Simulation summary

r²SCANh predicts that delafossite CuGaO2 has a computed band gap of 2.19 eV. In experiments on it, the band gap is 2.55 eV (powder, optical absorption).
RPBE predicts that Mn3Al2Si3O12 in Ia-3d has a bulk modulus B0 of 146 GPa. Measurements on it find a bulk modulus of 174 GPa (spessartine, 298 K).